Task: estimate the PBEsol result for Sr2Ti2P2OF2 (space group I4/mmm).
Answer: calculated energy band gap 0.00 eV

Q: What does PBEsol give for C$_2$NbSi (space group #156) (+2% biaxial strain in the (0001) plane, other dimensions held)?
A: The calculated energy band gap is 0.00 eV.

Measurements on Cd0.25Zn0.75O (alloy, P63mc) find a band gap of 2.46 eV (film, near-band-edge luminescence).
Task: estimate the r2SCAN result for ordered Cd$_{0.25}$Zn$_{0.75}$O (space group #38).
Answer: calculated energy band gap 0.63 eV

Q: What does r2SCAN+D3(BJ) give for Al$_2$B$_4$N$_3$P$_3$ (space group #38)?
A: The calculated energy band gap is 0.68 eV.

Experiment gives Hf0.5Ti0.5O2 (orthorhombic, Pbcn) an optical gap of 3.42 eV (film, as deposited, indirect allowed transition, XPS Hf:Ti 0.48:0.52, optical absorption).
Q: What does PBE give for ordered Hf$_{0.5}$Ti$_{0.5}$O$_2$ (space group #14)?
A: The calculated energy band gap is 2.12 eV.

Q: What does HSE06 give for GeSi3 (space group P2/m)?
A: The calculated energy band gap is 1.02 eV.

Measurements on unstrained Se2W (2H, P63/mmc) find a band gap of 1.2 eV.
Q: What does GW (G0W0@PBE) give for 2H-Se$_2$W (+3.6% biaxial strain in the (0001) plane)?
A: The calculated energy band gap is 1.06 eV.

Q: What does r2SCAN+rVV10 give for trigonal ReVS3Se (space group #156)?
A: The calculated energy band gap is 0.00 eV.

Q: What does RPBE give for AuCrO2 (space group C2/m)?
A: The calculated energy band gap is 0.79 eV.

Q: What does HSE06 give for Ge$_2$Sc$_2$Te$_5$ (space group #164) (+1.5% biaxial strain in the (0001) plane, other dimensions held)?
A: The calculated energy band gap is 1.10 eV.

Q: What does optB86b-vdW give for cubic GeO$_3$Ti?
A: The calculated energy band gap is 2.02 eV.

Task: estimate the r2SCAN result for Ba$_3$S$_6$W (space group #225).
Answer: calculated energy band gap 0.30 eV